Compound & Symmetry & System & Theory & Remark & Result & measured \\
\hline
SrBi$_2$ZrO$_6$ (strontium bismuth zirconium oxide) & R3 & at a pressure of 8 GPa & HSE12s & - & theoretical direct band gap 4.261 eV & - \\
In$_3$GaAs$_3$P & R3m & - & HSE06 & - & theoretical direct band gap 0.411 eV & - \\
Cd$_2$In$_2$O$_5$ (cadmium indium oxide) & R3m & - & HSE06 & - & theoretical direct band gap 1.602 eV & - \\
Ag$_2$RaSiS$_4$ & I$\bar{4}$2m & - & HSE06 & - & theoretical direct band gap 2.844 eV & - \\
SrZnO$_2$ (strontium zinc oxide) & R$\bar{3}$m & - & vdW-DF3-opt1 & - & theoretical direct band gap 3.037 eV & SrZnO2 (Pnma): band gap = 3.95 eV (nanostructure, optical absorption edge) \\
Al4As3Sb & Pmm2 & -0.5% biaxial strain in the (001) plane & HSE06 & - & theoretical direct band gap 1.500 eV & - \\
Cu$_2$HgTiSSe$_3$ & Cm & sheared by +4.5% between the [001] and [010] axes & HISS+SOC & - & theoretical direct band gap 1.720 eV; energy relative to the unstrained structure 2.957 meV atom⁻¹; σ$_{shear}$ 0.935 GPa & - \\
KNa$_2$BiBr$_6$ (potassium sodium bismuth bromide) & R3 & +0.8% (0001) biaxial strain & LDA & - & theoretical direct band gap 3.470 eV & - \\
Lu$_2$CrO$_6$ (lutetium chromium oxide) & I$\bar{4}$2m & - & HSE06 & - & theoretical direct band gap 4.084 eV & - \\
rhombohedral Sb2Te3 & R-3m & +1.2% shear strain between [11-20] and [0001] & r2SCAN+D4+SOC & doubtful: the gap is so narrow that the bands may be crossed or inverted & theoretical direct band gap 0.103 eV & - \\
Si2CN4 & Aea2 & - & QSGW & - & theoretical direct band gap 7.662 eV & - \\
ZrS2 & P63mc & +1% uniaxial strain along [11-20] & HISS & - & theoretical direct band gap 2.944 eV & - \\
β-SeO$_2$ & - & +1.6% (001) biaxial strain & HSE06+D3(BJ) & - & theoretical direct band gap 5.405 eV; energy relative to the unstrained structure 2.116 meV atom⁻¹; average in-plane normal stress (+ tensile, − compressive) 1.466 GPa & - \\
wurtzite GaN & P63mc & -2.4% uniaxial strain along [1-100] & B3LYP & - & theoretical direct band gap 3.523 eV & unstrained GaN (P63mc): band gap = 3.34 eV \\
CaSbO$_2$Cl & P2$_1$/m & +1% (001) biaxial strain & GW (G0W0@HSE06) & - & theoretical direct band gap 5.874 eV & - \\
ScBS$_3$ & C2/m & - & LDA & - & theoretical direct band gap 1.025 eV & - \\
Li2HgSnSeTe3 & Cm & - & PBEsol & - & theoretical direct band gap 0.460 eV & - \\
Al$_2$O$_3$ (aluminum oxide) & P6$_3$/mmc & - & DD-PBE0 & - & theoretical direct band gap 7.819 eV & Al2O3 (α, R-3c): band gap = 8.8 eV (direct) \\
Cs3Rb5Se4 & Pm & on the lattice of Cs3Rb5Te4 & HISS+SOC & - & theoretical direct band gap 2.485 eV & - \\
ordered PtS$_{1.5}$Se$_{0.5}$ & Pm & in the Sn$_2$S$_3$Se lattice & HSE06 & - & theoretical direct band gap 1.798 eV & - \\
YAgS$_2$ (yttrium silver sulfide) & P2/m & - & mBEEF & doubtful: this method may have relaxed the cell to another structure than the given one & theoretical direct band gap 2.219 eV & - \\
SbPO$_4$ & Cmcm & - & BLYP & - & theoretical direct band gap 4.034 eV & - \\
CaAl2C2 & P-3m1 & at 8 GPa & r²SCAN & - & theoretical direct band gap 2.264 eV & - \\
In$_2$AlN$_3$ (indium aluminum nitride) & P3m1 & -3% (0001) biaxial strain & M06-HF & - & theoretical direct band gap 7.547 eV & - \\
Fr$_2$PIBr$_4$ & I4mm & - & HSE06 & - & theoretical direct band gap 3.260 eV & - \\
Be$_6$S$_5$O & P31m & +1.6% (0001) biaxial strain & HSE06 & - & theoretical direct band gap 4.980 eV & - \\
SiO$_2$ & C2 & ε_[100] = +0.75%, uniaxial & PBE0 & - & theoretical direct band gap 8.313 eV & unstrained SiO2 (P42/mnm): optical gap = 8.75 eV (single crystal, 290 K, optical absorption threshold) \\
Bi$_2$S$_2$Se & R$\bar{3}$m & - & HSE06+D3(BJ) & - & theoretical direct band gap 1.198 eV; hole conductivity effective mass (directional harmonic mean) 0.383 mₑ; Hill-averaged shear modulus G$_H$ 26.55 GPa; Young's modulus (Voigt–Reuss–Hill average) 66.08 GPa; C$_{11}$ 100.8 GPa; C$_{12}$ 29.94 GPa & - \\
Rb$_2$K$_2$BeAsP & R3m & ε_[11$\bar{2}$0] = -2%, uniaxial & r²SCAN & - & theoretical direct band gap 1.326 eV & - \\
SrZrO$_3$ (strontium zirconium oxide) & C2/m & - & MN15-L & - & theoretical direct band gap 3.842 eV & - \\
CsAuF$_6$ (cesium gold fluoride) & R$\bar{3}$m & - & PBEsol+D3(BJ) & - & theoretical direct band gap 2.095 eV & - \\
Al$_2$TaAsO$_8$ & Cmmm & - & r²SCAN & - & theoretical direct band gap 1.834 eV & - \\